Compound; Space group; System; lab value; Theory; Remark; Calculated E_gap [eV]
molybdenum iron carbide Mo₁₂Fe₁₂C₅; F4̄3m; -; -; DFT (PBEsol); -; 0.0
LuSiBr6; P-31m; -; -; r2SCAN+rVV10; -; 4.2
HfZn; Pm-3m; -; -; r2SCAN meta-GGA; -; 0.0
Mg2SiO4; Fddd; -; Mg2SiO4 (forsterite, Pnma): band gap = 8.7 eV (300 K, normal-incidence specular reflectance); r2SCAN meta-GGA; -; 4.6
Cu₃AsP; I4mm; -; -; r2SCAN+rVV10; -; 0.0
α-manganese sulfide; Fm3̄m; -; -; r2SCAN+rVV10; -; 1.6
HoY3Cu4Ge4; P63mc; -; -; r2SCAN+rVV10; 4f levels left out; 0.0
ScVO₄ (scandium vanadate); P2₁2₁2; -; ScVO4 (I41/amd): optical gap = 3.49 eV (77 K, lowest band of the luminescence excitation spectrum); HSE06 hybrid DFT; -; 4.2
Sn₄ZnLi₁₀Te₅Se₉; R3; -; -; HSEsol; -; 1.0
Rh₂BaGe₂As₄; P2₁/c; without spin polarization; -; r2SCAN meta-GGA; -; 0.0
lithium indium oxide Li₄InO₂; Immm; -; -; r2SCAN meta-GGA; -; 0.0
intermetallic Ti₄Mn; P2₁3; -; -; r2SCAN meta-GGA; -; 0.0